Relaxed structures from a DFT study of Co on Dy's site in Dy2O3 (Ia-3)

They can include metastable forms and reference structures, such as a clean host or a free molecule. Learned potentials proposed many of the starting structures, and made any amorphous part.

A periodic cell (CoDy31O48, charge +4, net moment 4 μB), relaxed in DD-RSH-CAM with forces of up to 0.12 eV/Å left:
80
Lattice="0 0 -10.5989 0 10.5989 0 10.5989 0 0" pbc="T T T"
Co 0.007 0 -10.594
Dy 2.643 2.946 -10.548
O 9.337 9.525 -9.704
O 3.849 1.375 -9.553
O 6.796 3.946 -9.558
O 9.777 1.498 -9.495
O 1.482 6.737 -9.548
O 6.356 6.831 -9.254
O 1 3.788 -9.235
O 4.165 9.11 -9.216
O 1.242 9.868 -9.204
O 6.736 1.078 -9.115
O 3.893 4.239 -9.125
O 9.222 6.442 -9.115
Dy 5.304 2.686 -8.267
Dy 10.577 7.92 -8.29
Dy 3.068 0.079 -7.89
Dy 2.316 5.319 -7.938
Dy 7.622 5.338 -7.936
Dy 8.243 10.557 -7.904
Dy 0.065 2.693 -7.551
Dy 5.277 7.929 -7.612
O 1.383 1.012 -6.793
O 9.244 4.26 -6.81
O 3.908 6.35 -6.789
O 6.67 9.555 -6.825
O 4.264 1.515 -6.659
O 6.365 3.83 -6.686
O 1.03 6.823 -6.68
O 9.54 9.099 -6.704
O 9.112 1.37 -6.466
O 1.501 3.924 -6.351
O 6.778 6.682 -6.361
O 3.796 9.241 -6.335
Dy 5.297 -0.001 -5.303
Dy 10.597 0.001 -5.3
Dy 2.668 2.336 -5.279
Dy 7.946 2.983 -5.323
Dy 5.297 5.298 -5.303
Dy 10.597 5.301 -5.302
Dy 2.651 7.616 -5.278
Dy 7.929 8.263 -5.327
O 6.797 1.357 -4.272
O 9.095 6.676 -4.251
O 3.818 3.915 -4.243
O 1.483 9.23 -4.135
O 1.058 1.502 -3.899
O 9.567 3.777 -3.923
O 4.232 6.766 -3.919
O 6.33 9.08 -3.947
O 3.926 1.044 -3.779
O 6.688 4.251 -3.815
O 1.352 6.34 -3.793
O 9.211 9.586 -3.81
Dy 10.531 7.906 -3.051
Dy 5.321 2.671 -2.993
Dy 2.353 0.043 -2.699
Dy 2.975 5.261 -2.668
Dy 8.281 5.277 -2.664
Dy 7.523 10.52 -2.717
Dy 0.019 2.68 -2.313
Dy 5.291 7.911 -2.338
O 1.374 4.157 -1.489
O 6.706 6.361 -1.48
O 3.86 9.519 -1.489
O 9.348 0.723 -1.411
O 6.429 1.487 -1.387
O 4.238 3.765 -1.351
O 9.595 6.813 -1.368
O 9.116 3.861 -1.053
O 0.828 9.097 -1.1
O 6.746 9.223 -1.053
O 3.805 6.648 -1.047
O 1.258 1.079 -0.901
Dy 7.952 7.654 -0.054
Dy 5.298 -0.001 -0.002
Dy 7.818 2.403 0.001
Dy 5.301 5.297 -0.004
Dy 10.598 5.301 -0.002
Dy 2.784 8.189 -0.009

A periodic cell (CoDy31O48), relaxed in DD-RSH-CAM:
80
Lattice="0 0 -10.5989 0 10.5989 0 10.5989 0 0" pbc="T T T"
Dy 8.026 2.22 -10.568
Dy 2.614 2.954 -10.567
O 9.269 9.331 -9.765
O 3.841 1.381 -9.555
O 6.829 3.913 -9.558
O 1.496 6.719 -9.574
O 9.764 1.326 -9.335
O 1.266 9.763 -9.274
O 1.044 3.842 -9.22
O 6.359 6.823 -9.247
O 4.187 9.111 -9.239
O 6.718 1.027 -9.104
O 3.924 4.248 -9.098
O 9.236 6.41 -9.114
Dy 0.032 8.027 -8.381
Dy 5.326 2.654 -8.296
Dy 2.952 0.034 -7.986
Dy 7.623 5.317 -7.964
Dy 8.378 10.564 -8.029
Dy 2.304 5.326 -7.948
Dy 0.033 2.615 -7.647
Dy 5.281 7.962 -7.626
O 1.38 1.046 -6.759
O 9.243 4.237 -6.827
O 3.921 6.359 -6.789
O 6.684 9.556 -6.832
O 4.247 1.503 -6.676
O 6.358 3.812 -6.679
O 1.041 6.829 -6.688
O 9.571 9.101 -6.72
O 9.11 1.362 -6.414
O 1.502 3.925 -6.353
O 6.784 6.676 -6.361
O 3.774 9.244 -6.364
Dy 5.297 -0.001 -5.301
Dy 10.597 0 -5.302
Dy 2.652 2.305 -5.274
Dy 7.961 2.975 -5.319
Dy 5.298 5.299 -5.302
Dy 10.597 5.299 -5.303
Dy 2.636 7.623 -5.285
Dy 7.944 8.293 -5.33
O 9.094 6.673 -4.25
O 6.822 1.354 -4.241
O 3.811 3.923 -4.242
O 1.486 9.237 -4.192
O 1.026 1.497 -3.882
O 9.556 3.769 -3.916
O 4.239 6.785 -3.925
O 6.35 9.095 -3.927
O 3.912 1.042 -3.771
O 6.675 4.24 -3.816
O 1.353 6.36 -3.778
O 9.216 9.553 -3.844
Dy 5.316 2.637 -2.978
Dy 10.565 7.983 -2.957
Dy 8.293 5.271 -2.656
Dy 2.218 0.032 -2.574
Dy 2.974 5.282 -2.639
Dy 7.644 10.566 -2.618
Dy 5.27 7.945 -2.308
Dy 10.562 2.571 -2.222
O 1.361 4.187 -1.49
O 6.673 6.351 -1.507
O 3.88 9.572 -1.499
O 6.409 1.487 -1.364
O 4.236 3.774 -1.357
O 9.551 6.757 -1.384
O 9.33 0.836 -1.33
O 0.835 9.27 -1.271
O 9.101 3.881 -1.028
O 3.768 6.685 -1.045
O 6.756 9.217 -1.049
O 1.325 1.267 -0.837
Dy 5.299 -0.001 -0.002
Co 10.597 -0.001 -0.003
Dy -0.001 5.3 -0.003
Dy 5.299 5.299 -0.003
Dy 7.982 7.644 -0.035
Dy 2.57 8.379 -0.037

A periodic cell (CoDy31O48, net moment 4 μB), relaxed in DD-RSH-CAM:
80
Lattice="0 0 -10.5989 0 10.5989 0 10.5989 0 0" pbc="T T T"
Dy 8.008 2.241 -10.573
Dy 2.622 2.962 -10.577
O 9.229 9.305 -9.711
O 3.83 1.378 -9.555
O 6.82 3.916 -9.56
O 1.494 6.706 -9.571
O 9.71 1.366 -9.309
O 1.045 3.831 -9.223
O 6.357 6.818 -9.243
O 4.203 9.109 -9.237
O 1.292 9.71 -9.234
O 6.705 1.03 -9.106
O 3.925 4.248 -9.099
O 9.233 6.396 -9.111
Dy 0.027 8.009 -8.36
Dy 5.32 2.651 -8.295
Dy 2.961 0.024 -7.978
Dy 7.619 5.311 -7.962
Dy 8.356 10.573 -8.011
Dy 2.305 5.32 -7.95
Dy 0.023 2.623 -7.64
Dy 5.284 7.958 -7.623
O 1.377 1.046 -6.77
O 9.24 4.241 -6.819
O 3.923 6.355 -6.791
O 6.682 9.555 -6.825
O 4.247 1.502 -6.675
O 6.354 3.811 -6.677
O 1.04 6.821 -6.685
O 9.566 9.102 -6.71
O 9.109 1.364 -6.397
O 1.501 3.925 -6.353
O 6.788 6.675 -6.359
O 3.781 9.24 -6.36
Dy 5.299 0.001 -5.303
Dy 2.65 2.306 -5.28
Dy 7.957 2.978 -5.316
Dy 0 5.298 -5.301
Dy 5.299 5.3 -5.301
Dy 2.638 7.62 -5.29
Dy 7.946 8.293 -5.321
Dy -0.001 10.598 -5.303
O 9.096 6.672 -4.252
O 6.817 1.358 -4.242
O 3.809 3.924 -4.246
O 1.489 9.234 -4.205
O 1.029 1.495 -3.895
O 9.554 3.776 -3.919
O 4.241 6.789 -3.926
O 6.348 9.097 -3.929
O 3.915 1.041 -3.78
O 6.674 4.242 -3.812
O 1.357 6.358 -3.783
O 9.219 9.553 -3.835
Dy 5.31 2.639 -2.981
Dy 10.571 7.976 -2.965
Dy 8.292 5.28 -2.654
Dy 2.24 0.028 -2.592
Dy 2.977 5.285 -2.643
Dy 7.636 10.572 -2.625
Dy 5.279 7.947 -2.308
Dy 10.572 2.59 -2.244
O 1.363 4.204 -1.492
O 6.671 6.349 -1.504
O 3.89 9.566 -1.499
O 9.305 0.89 -1.37
O 6.395 1.49 -1.367
O 4.24 3.782 -1.36
O 9.553 6.766 -1.381
O 0.889 9.23 -1.296
O 9.101 3.891 -1.035
O 3.775 6.683 -1.046
O 6.765 9.22 -1.048
O 1.366 1.292 -0.891
Dy 5.297 0 -0.003
Co 10.597 0 -0.003
Dy 5.297 5.3 -0.002
Dy 10.597 5.298 -0.002
Dy 7.975 7.636 -0.029
Dy 2.589 8.357 -0.028

A periodic cell (CoDy31O48, net moment 2 μB), relaxed in DD-RSH-CAM:
80
Lattice="0 0 -10.5989 0 10.5989 0 10.5989 0 0" pbc="T T T"
Dy 8.013 2.233 -10.597
Dy 2.622 2.962 -10.582
O 9.206 9.277 -9.682
O 3.837 1.377 -9.553
O 6.825 3.91 -9.568
O 1.5 6.698 -9.57
O 9.782 1.298 -9.372
O 1.042 3.826 -9.223
O 6.358 6.813 -9.239
O 4.214 9.103 -9.238
O 1.317 9.67 -9.187
O 6.725 1.032 -9.114
O 3.931 4.248 -9.094
O 9.233 6.381 -9.111
Dy 0.028 8.001 -8.352
Dy 5.327 2.648 -8.298
Dy 2.964 0.02 -7.973
Dy 2.309 5.317 -7.951
Dy 7.622 5.303 -7.967
Dy 8.355 10.549 -8.018
Dy 0.037 2.62 -7.642
Dy 5.286 7.952 -7.62
O 1.382 1.048 -6.766
O 9.246 4.231 -6.824
O 3.92 6.356 -6.787
O 6.685 9.552 -6.83
O 4.255 1.505 -6.672
O 6.357 3.81 -6.678
O 1.046 6.815 -6.678
O 9.564 9.094 -6.697
O 9.114 1.364 -6.423
O 1.492 3.916 -6.362
O 6.792 6.67 -6.36
O 3.783 9.239 -6.356
Dy 5.299 0 -5.303
Dy 2.655 2.309 -5.284
Dy 7.958 2.974 -5.323
Dy 0 5.299 -5.301
Dy 5.299 5.3 -5.301
Dy 2.637 7.624 -5.283
Dy 7.941 8.29 -5.319
Dy -0.001 10.597 -5.303
O 6.815 1.36 -4.246
O 3.805 3.928 -4.245
O 9.105 6.682 -4.244
O 1.484 9.234 -4.18
O 1.031 1.503 -3.908
O 9.549 3.782 -3.926
O 4.239 6.79 -3.925
O 6.34 9.093 -3.932
O 3.912 1.044 -3.775
O 6.676 4.241 -3.815
O 1.351 6.368 -3.778
O 9.215 9.551 -3.839
Dy 5.309 2.646 -2.984
Dy 10.557 7.979 -2.962
Dy 8.288 5.282 -2.654
Dy 2.241 0.051 -2.586
Dy 2.974 5.293 -2.638
Dy 7.632 10.576 -2.629
Dy 10.571 2.598 -2.252
Dy 5.271 7.95 -2.305
O 1.363 4.218 -1.492
O 6.665 6.349 -1.509
O 3.87 9.565 -1.491
O 9.279 0.929 -1.417
O 6.384 1.497 -1.366
O 4.24 3.787 -1.364
O 9.556 6.771 -1.381
O 0.816 9.299 -1.232
O 9.095 3.899 -1.035
O 3.77 6.689 -1.038
O 6.758 9.221 -1.05
O 1.39 1.321 -0.921
Dy 5.297 0 -0.003
Co 10.598 0 -0.003
Dy 5.298 5.3 -0.002
Dy 10.597 5.298 -0.002
Dy 7.975 7.636 -0.024
Dy 2.584 8.365 -0.005

A periodic cell (CoDy31O48, charge +2, net moment 4 μB), relaxed in DD-RSH-CAM with forces of up to 0.12 eV/Å left:
80
Lattice="0 0 -10.5989 0 10.5989 0 10.5989 0 0" pbc="T T T"
Dy 2.647 2.966 -10.562
Dy 0.003 5.29 -10.593
Dy 5.281 5.314 -10.587
Dy 5.282 10.59 -10.581
Dy 7.895 2.359 -10.525
O 9.52 9.361 -9.741
O 3.815 1.371 -9.541
O 6.799 3.936 -9.538
O 1.488 6.693 -9.545
O 9.643 1.43 -9.427
O 1.059 3.832 -9.232
O 6.36 6.837 -9.249
O 4.106 9.117 -9.232
O 1.184 9.681 -9.189
O 6.692 1.044 -9.091
O 3.923 4.237 -9.102
O 9.214 6.396 -9.106
Dy 5.301 2.658 -8.267
Dy 0.011 7.872 -8.259
Dy 8.377 0.002 -8.016
Dy 2.976 0.062 -7.911
Dy 2.327 5.3 -7.932
Dy 7.601 5.327 -7.929
Dy 0.013 2.644 -7.666
Dy 5.272 7.969 -7.629
O 1.354 1.05 -6.775
O 9.235 4.252 -6.822
O 3.927 6.362 -6.785
O 6.689 9.57 -6.849
O 4.215 1.496 -6.681
O 6.348 3.814 -6.672
O 1.063 6.791 -6.653
O 9.55 9.099 -6.708
O 9.096 1.365 -6.44
O 1.486 3.911 -6.358
O 6.778 6.695 -6.357
O 3.778 9.251 -6.356
Dy 5.29 0.005 -5.325
Dy 10.587 0.009 -5.298
Dy 2.637 2.318 -5.267
Dy 7.952 2.979 -5.324
Dy 0.005 5.292 -5.292
Dy 5.3 5.307 -5.297
Dy 2.652 7.624 -5.274
Dy 7.937 8.292 -5.332
O 6.795 1.36 -4.269
O 9.097 6.687 -4.255
O 3.81 3.922 -4.245
O 1.479 9.242 -4.217
O 1.032 1.496 -3.874
O 9.565 3.778 -3.922
O 4.248 6.788 -3.913
O 6.323 9.093 -3.934
O 3.92 1.041 -3.785
O 6.681 4.244 -3.815
O 1.36 6.359 -3.773
O 9.205 9.607 -3.785
Dy 5.31 2.649 -2.986
Dy 10.572 7.973 -2.967
Dy 2.99 5.287 -2.657
Dy 8.289 5.283 -2.671
Dy 7.51 10.534 -2.695
Dy 2.269 0.003 -2.621
Dy 0.027 2.687 -2.289
Dy 5.28 7.928 -2.304
O 1.378 4.202 -1.496
O 6.695 6.353 -1.474
O 3.911 9.552 -1.499
O 9.379 0.733 -1.43
O 6.439 1.483 -1.367
O 4.251 3.785 -1.353
O 9.561 6.749 -1.379
O 0.944 9.214 -1.309
O 9.108 3.853 -1.061
O 3.779 6.678 -1.044
O 6.787 9.218 -1.008
O 1.317 1.256 -0.85
Co 0.098 0.035 -0.065
Dy 7.975 7.603 -0.056
Dy 2.602 8.286 -0.065

A periodic cell (CoDy31O48, charge +2, net moment 6 μB), relaxed in DD-RSH-CAM:
80
Lattice="0 0 -10.5989 0 10.5989 0 10.5989 0 0" pbc="T T T"
Dy 2.644 2.97 -10.564
Dy 0.006 5.308 -10.59
Dy 5.266 5.294 -10.592
Dy 5.288 10.596 -10.586
Dy 7.913 2.351 -10.524
O 9.271 9.391 -9.892
O 3.814 1.37 -9.55
O 6.81 3.934 -9.539
O 1.502 6.691 -9.541
O 9.648 1.389 -9.393
O 1.046 3.831 -9.231
O 6.335 6.804 -9.242
O 4.177 9.116 -9.232
O 1.202 9.681 -9.219
O 6.688 1.052 -9.086
O 3.919 4.234 -9.097
O 9.228 6.47 -9.101
Dy 5.291 2.653 -8.261
Dy 0.077 7.912 -8.243
Dy 2.95 0.029 -7.959
Dy 8.325 0.038 -7.95
Dy 2.327 5.293 -7.933
Dy 7.611 5.334 -7.932
Dy 0.019 2.639 -7.66
Dy 5.274 7.96 -7.621
O 1.354 1.049 -6.778
O 9.239 4.252 -6.826
O 3.922 6.357 -6.783
O 6.68 9.572 -6.827
O 4.22 1.492 -6.679
O 6.352 3.822 -6.678
O 1.053 6.811 -6.669
O 9.543 9.116 -6.744
O 9.092 1.376 -6.412
O 1.487 3.918 -6.356
O 6.784 6.694 -6.351
O 3.771 9.242 -6.364
Dy 0.002 0.011 -5.297
Dy 5.275 0.006 -5.318
Dy 2.642 2.313 -5.282
Dy 7.946 2.99 -5.317
Dy 0.001 5.29 -5.291
Dy 5.297 5.304 -5.297
Dy 2.655 7.62 -5.273
Dy 7.939 8.293 -5.325
O 6.798 1.357 -4.263
O 9.1 6.689 -4.255
O 3.81 3.921 -4.247
O 1.482 9.239 -4.22
O 1.028 1.494 -3.878
O 9.566 3.78 -3.918
O 4.245 6.79 -3.916
O 6.335 9.096 -3.922
O 3.92 1.046 -3.785
O 6.678 4.24 -3.817
O 1.359 6.357 -3.781
O 9.216 9.6 -3.795
Dy 5.311 2.648 -2.985
Dy 10.578 7.97 -2.961
Dy 2.985 5.285 -2.656
Dy 8.291 5.274 -2.676
Dy 7.534 10.531 -2.685
Dy 2.28 0.004 -2.629
Dy 0.028 2.681 -2.277
Dy 5.263 7.93 -2.308
O 1.369 4.21 -1.494
O 6.662 6.325 -1.502
O 3.917 9.56 -1.497
O 9.411 0.718 -1.363
O 6.455 1.488 -1.368
O 4.242 3.772 -1.356
O 9.549 6.747 -1.384
O 0.965 9.216 -1.305
O 9.113 3.858 -1.052
O 3.773 6.673 -1.043
O 6.79 9.213 -1.007
O 1.361 1.278 -0.884
Dy 7.906 7.541 -0.076
Co 0.238 0.016 -0.011
Dy 2.616 8.314 -0.028

A periodic cell (CoDy31O48, charge +1, net moment 3 μB), relaxed in DD-RSH-CAM with forces of up to 0.16 eV/Å left:
80
Lattice="0 0 -10.5989 0 10.5989 0 10.5989 0 0" pbc="T T T"
Dy 2.617 2.951 -10.566
Dy 5.294 5.302 -10.597
Dy 10.586 5.302 -10.594
O 9.286 9.51 -9.719
O 3.837 1.375 -9.556
O 6.817 3.919 -9.568
O 1.496 6.686 -9.561
O 9.8 1.347 -9.37
O 1.336 9.678 -9.253
O 0.98 3.776 -9.212
O 6.365 6.826 -9.249
O 4.224 9.105 -9.236
O 6.731 1.052 -9.112
O 3.896 4.242 -9.107
O 9.231 6.469 -9.111
Dy 5.313 2.661 -8.293
Dy 0.049 8.032 -8.341
Dy 2.968 0.021 -7.98
Dy 7.622 5.326 -7.967
Dy 2.299 5.321 -7.945
Dy 8.278 10.565 -7.921
Dy 5.276 7.941 -7.623
Dy 0.067 2.675 -7.523
O 1.384 1.039 -6.753
O 9.24 4.261 -6.804
O 3.91 6.344 -6.798
O 6.675 9.548 -6.82
O 4.257 1.497 -6.673
O 6.358 3.819 -6.685
O 1.036 6.831 -6.686
O 9.541 9.103 -6.709
O 9.101 1.379 -6.422
O 6.781 6.672 -6.363
O 3.783 9.232 -6.364
O 1.491 3.924 -6.331
Dy 2.667 2.298 -5.268
Dy 7.941 2.994 -5.305
Dy 5.293 5.299 -5.305
Dy 10.585 5.322 -5.283
Dy 2.643 7.616 -5.289
Dy 7.938 8.268 -5.306
Dy 5.287 10.589 -5.291
Dy 10.598 10.588 -5.292
O 6.808 1.361 -4.256
O 3.805 3.923 -4.246
O 9.086 6.666 -4.239
O 1.487 9.233 -4.217
O 1.036 1.487 -3.889
O 9.553 3.779 -3.914
O 4.24 6.783 -3.926
O 6.348 9.089 -3.931
O 3.915 1.034 -3.782
O 6.666 4.249 -3.806
O 1.356 6.356 -3.783
O 9.218 9.542 -3.839
Dy 5.297 2.648 -2.99
Dy 10.572 7.963 -2.971
Dy 2.26 0.006 -2.615
Dy 2.97 5.279 -2.639
Dy 8.281 5.279 -2.645
Dy 7.638 10.576 -2.644
Dy 10.559 2.592 -2.256
Dy 5.282 7.94 -2.312
O 1.357 4.19 -1.473
O 6.688 6.367 -1.478
O 3.9 9.558 -1.5
O 9.286 0.917 -1.404
O 6.37 1.495 -1.381
O 4.231 3.773 -1.355
O 9.546 6.774 -1.371
O 0.925 9.182 -1.32
O 3.788 6.666 -1.052
O 6.77 9.236 -1.052
O 9.091 3.892 -1.025
O 1.34 1.228 -0.871
Co 0.102 10.528 -0.104
Dy 7.93 2.253 -0.048
Dy 7.963 7.663 -0.04
Dy 2.624 8.324 -0.025
Dy 5.289 10.59 -0.003

A periodic cell (CoDy31O48, charge +1, net moment 5 μB), relaxed in DD-RSH-CAM:
80
Lattice="0 0 -10.5989 0 10.5989 0 10.5989 0 0" pbc="T T T"
Dy 7.997 2.244 -10.567
Dy 2.634 2.974 -10.558
O 9.274 9.345 -9.779
O 3.837 1.381 -9.558
O 6.827 3.914 -9.562
O 1.494 6.722 -9.569
O 9.769 1.331 -9.34
O 1.253 9.78 -9.281
O 1.043 3.839 -9.22
O 6.357 6.822 -9.248
O 4.177 9.109 -9.24
O 6.718 1.031 -9.105
O 3.921 4.247 -9.1
O 9.235 6.422 -9.111
Dy 0.03 7.999 -8.359
Dy 5.325 2.656 -8.292
Dy 2.973 0.043 -7.966
Dy 7.619 5.317 -7.959
Dy 8.355 10.572 -8
Dy 2.308 5.328 -7.945
Dy 0.04 2.637 -7.627
Dy 5.278 7.955 -7.624
O 1.38 1.044 -6.763
O 9.243 4.243 -6.822
O 3.92 6.357 -6.787
O 6.685 9.559 -6.834
O 4.245 1.501 -6.678
O 6.356 3.814 -6.68
O 1.036 6.83 -6.689
O 9.564 9.102 -6.726
O 9.108 1.362 -6.42
O 1.5 3.923 -6.355
O 6.784 6.679 -6.362
O 3.778 9.245 -6.36
Dy 5.299 0.001 -5.303
Dy 2.654 2.308 -5.273
Dy 7.954 2.978 -5.321
Dy 0 5.298 -5.301
Dy 5.299 5.3 -5.301
Dy 2.641 7.62 -5.286
Dy 7.942 8.29 -5.328
Dy 0 10.597 -5.303
O 9.098 6.675 -4.251
O 6.821 1.354 -4.242
O 3.813 3.92 -4.244
O 1.49 9.235 -4.183
O 1.03 1.494 -3.879
O 9.558 3.766 -3.915
O 4.238 6.786 -3.923
O 6.35 9.098 -3.927
O 3.912 1.037 -3.772
O 6.677 4.239 -3.815
O 1.354 6.357 -3.78
O 9.217 9.556 -3.842
Dy 5.316 2.641 -2.98
Dy 10.553 7.963 -2.977
Dy 8.288 5.273 -2.659
Dy 2.241 0.029 -2.603
Dy 2.977 5.278 -2.646
Dy 7.624 10.552 -2.636
Dy 5.275 7.941 -2.312
Dy 10.569 2.6 -2.245
O 1.361 4.177 -1.491
O 6.674 6.349 -1.502
O 3.877 9.565 -1.501
O 6.421 1.49 -1.365
O 4.241 3.777 -1.356
O 9.555 6.758 -1.384
O 9.342 0.822 -1.325
O 0.829 9.265 -1.265
O 9.1 3.876 -1.036
O 3.767 6.685 -1.043
O 6.758 9.218 -1.044
O 1.321 1.252 -0.822
Co -0.001 -0.001 -0.002
Dy 5.297 0.001 -0.004
Dy 5.297 5.3 -0.002
Dy 10.596 5.298 -0.002
Dy 7.963 7.625 -0.049
Dy 2.6 8.354 -0.034

A periodic cell (CoDy31O48, charge +4, net moment 4 μB), relaxed in HSE06 with forces of up to 0.24 eV/Å left:
80
Lattice="0 0 -10.5989 0 10.5989 0 10.5989 0 0" pbc="T T T"
Dy 5.311 0.005 -10.589
Dy 2.64 2.988 -10.573
Dy 10.589 5.298 -10.58
Dy 2.861 8.131 -10.593
O 1.075 9.534 -10.011
O 3.823 1.376 -9.563
O 6.845 3.906 -9.562
O 9.215 10.274 -9.63
O 1.519 6.689 -9.514
O 9.673 1.05 -9.34
O 0.963 3.754 -9.222
O 6.295 6.784 -9.244
O 4.19 9.099 -9.185
O 6.686 1.077 -9.07
O 3.905 4.254 -9.106
O 9.207 6.58 -9.073
Dy 5.31 2.685 -8.28
Dy 0.043 7.946 -8.287
Dy 3.099 0.082 -7.897
Dy 2.312 5.285 -7.928
Dy 7.613 5.317 -7.941
Dy 8.128 0.072 -7.69
Dy 5.258 7.897 -7.577
Dy 0.062 2.642 -7.544
O 1.373 0.928 -6.847
O 9.244 4.245 -6.844
O 3.884 6.329 -6.763
O 4.273 1.461 -6.673
O 6.356 3.814 -6.68
O 1.014 6.846 -6.693
O 9.518 9.122 -6.749
O 6.607 9.509 -6.743
O 1.473 3.874 -6.351
O 9.141 1.394 -6.307
O 6.786 6.655 -6.344
O 3.752 9.228 -6.318
Dy 2.675 2.302 -5.284
Dy 7.934 3.006 -5.292
Dy 5.29 5.283 -5.297
Dy 10.586 5.302 -5.32
Dy 7.945 8.245 -5.302
Dy 0.031 10.562 -5.253
Dy 2.639 7.604 -5.249
Dy 5.275 10.551 -5.233
O 6.808 1.341 -4.268
O 3.809 3.892 -4.263
O 9.122 6.671 -4.223
O 1.494 9.2 -4.041
O 1.074 1.49 -3.938
O 9.555 3.82 -3.948
O 4.246 6.781 -3.926
O 6.377 9.079 -3.905
O 3.929 1.036 -3.766
O 6.672 4.253 -3.789
O 1.344 6.319 -3.797
O 9.243 9.513 -3.806
Dy 5.324 2.647 -2.984
Dy 10.529 7.864 -2.983
Dy 2.988 5.251 -2.673
Dy 7.625 10.561 -2.679
Dy 2.378 0.05 -2.634
Dy 8.292 5.254 -2.646
Dy 0.033 2.732 -2.366
Dy 5.309 7.912 -2.347
O 9.342 1.02 -1.523
O 1.361 4.277 -1.462
O 6.695 6.333 -1.48
O 3.922 9.496 -1.482
O 6.406 1.481 -1.365
O 4.237 3.741 -1.369
O 9.539 6.792 -1.337
O 3.857 6.591 -1.083
O 1.437 1.356 -1.039
O 9.113 3.887 -1.023
O 6.825 9.23 -1.011
O 0.928 9.185 -0.841
Co 10.591 0.344 -0.369
Dy 7.835 7.546 -0.077
Dy 7.916 2.27 -0.013
Dy 5.313 5.217 -0.014

A periodic cell (CoDy31O48, charge +3, net moment 7 μB), relaxed in HSE06 with forces of up to 0.19 eV/Å left:
80
Lattice="0 0 -10.5989 0 10.5989 0 10.5989 0 0" pbc="T T T"
Co 0.223 0.011 -10.557
Dy 5.284 0.01 -10.588
Dy 7.884 2.343 -10.573
Dy 2.652 2.965 -10.576
Dy 5.277 5.284 -10.597
Dy 2.693 8.279 -10.585
O 9.15 9.35 -9.773
O 9.694 1.341 -9.488
O 3.821 1.373 -9.54
O 6.809 3.94 -9.542
O 1.504 6.711 -9.542
O 1.223 9.72 -9.268
O 1.037 3.825 -9.246
O 6.325 6.805 -9.244
O 4.188 9.107 -9.223
O 6.693 1.059 -9.099
O 3.92 4.242 -9.099
O 9.23 6.478 -9.102
Dy 5.301 2.668 -8.266
Dy 0.056 7.924 -8.249
Dy 2.982 0.047 -7.937
Dy 8.273 0.007 -7.934
Dy 2.33 5.304 -7.95
Dy 7.611 5.331 -7.936
Dy 0.045 2.671 -7.645
Dy 5.274 7.945 -7.61
O 1.359 1.045 -6.797
O 9.248 4.25 -6.837
O 3.914 6.356 -6.781
O 6.671 9.57 -6.818
O 4.235 1.498 -6.672
O 6.357 3.822 -6.672
O 1.037 6.818 -6.676
O 9.545 9.117 -6.727
O 9.103 1.38 -6.455
O 1.483 3.909 -6.385
O 6.783 6.695 -6.351
O 3.774 9.248 -6.344
Dy 5.3 0.009 -5.311
Dy 10.596 0.026 -5.302
Dy 2.647 2.332 -5.298
Dy 7.952 2.982 -5.322
Dy 0.001 5.263 -5.299
Dy 5.302 5.305 -5.298
Dy 2.658 7.617 -5.275
Dy 7.928 8.295 -5.324
O 6.826 1.351 -4.251
O 3.809 3.923 -4.258
O 9.097 6.673 -4.277
O 1.483 9.236 -4.158
O 1.036 1.513 -3.902
O 9.57 3.758 -3.916
O 4.242 6.792 -3.916
O 6.346 9.111 -3.906
O 3.926 1.052 -3.791
O 6.688 4.245 -3.816
O 1.356 6.335 -3.805
O 9.219 9.597 -3.81
Dy 10.536 7.913 -3.058
Dy 5.324 2.665 -2.993
Dy 2.351 0.069 -2.688
Dy 2.98 5.274 -2.658
Dy 8.293 5.265 -2.677
Dy 7.579 10.535 -2.651
Dy 5.27 7.925 -2.317
Dy 0.015 2.634 -2.243
O 1.358 4.201 -1.498
O 6.669 6.326 -1.516
O 3.862 9.54 -1.49
O 6.415 1.492 -1.377
O 4.247 3.771 -1.366
O 9.582 6.801 -1.387
O 9.393 0.792 -1.169
O 0.81 9.177 -1.224
O 9.102 3.888 -1.046
O 3.776 6.667 -1.037
O 6.767 9.216 -1.014
O 1.456 1.248 -0.949
Dy 7.893 7.555 -0.07
Dy 0.009 5.31 -0.005
